Simulation summary

AgAlO2 (space group Pna21) (+1.2% biaxial strain in the (010) plane) was studied in WC, where its strain energy per atom equals 1.420 meV atom⁻¹ and its mean in-plane stress σ$_∥$ (positive = tensile) equals 1.530 GPa.

Within DFT-PBEsol, ZrSi$_3$O$_8$ (space group C2) (sheared by +4.5% between the [010] and [100] axes) is found to have a strain energy per atom of 2.648 meV atom⁻¹ and a shear stress of 1.087 GPa.

Within DFT-PBEsol, AuAg$_2$CuIn intermetallic (space group R3m) is found to have a formation energy from the elements of 0.1 eV atom⁻¹.

Ir$_3$Co$_5$ intermetallic (space group Fmm2) (under biaxial strain of -1.2% in the (100) plane) was studied in DFT-PBEsol, where its longest Ir bond length in the first coordination shell equals 2.622 Å and its ε$_⊥$ (normal to the (100) plane) equals 0.864 %.

ordered PbCl$_{0.4}$Br$_{1.6}$ (space group P4/n) (cell parameters taken from Ba$_5$Cl$_2$Br$_8$) was studied in HSE06@PBE, where its theoretical band gap E$_g$ equals 3.6 eV.

YSc$_5$N$_6$ (yttrium scandium nitride) (space group C2/m) was studied in DFT-PBE, where its mean atomic volume equals 12 A^3/atom.

Within DFT-PBEsol, ZrSiC2 (space group P63mc) is found to have a hole effective mass (harmonic mean over directions) of 0.682 m_0.

Within DFT-PBEsol, LuLa$_4$Sc$_3$Si$_4$ (lutetium lanthanum scandium silicide) (space group C2/m) (+1% axial strain in the [001] direction) is found to have an average DOS within approximately ±0.4 eV of the Fermi level of 1.093 states/eV per atom, a strain energy per atom of 0.818 meV atom⁻¹ and a σ$_{uniaxial}$ (tensile > 0) of 1.132 GPa.

calcium zirconate (space group P4mm) was studied in DFT-PBEsol (remark: without LO-TO splitting), where its ω$_{max}$(Γ) equals 595 cm⁻¹.

Experiment gives unstrained AuTe2I (Pmma) a volume of 30.24 Å³/atom (diffraction). Within DFT (r2SCAN), AuTe2I (space group Pmma) (+2.4% biaxial strain in the (001) plane) is found to have a mean atomic volume of 33 A^3/atom.

Within PBE+U, Ti$_2$TaVS$_8$ (titanium tantalum vanadium sulfide) (space group Cmm2) is found to have an average DOS within approximately ±0.4 eV of the Fermi level of 0.284 states/eV per atom, a near-E$_F$ spin polarization of 32.67 % and a largest local magnetic moment (spin contribution) of 1.724 μB.

ordered MoS$_{1.5}$Te$_{0.5}$ (space group P3m1) (-0.5% axial strain in the [11$\bar{2}$0] direction) was studied in GLLB-SC, where its theoretical minimum direct energy gap equals 0.810 eV.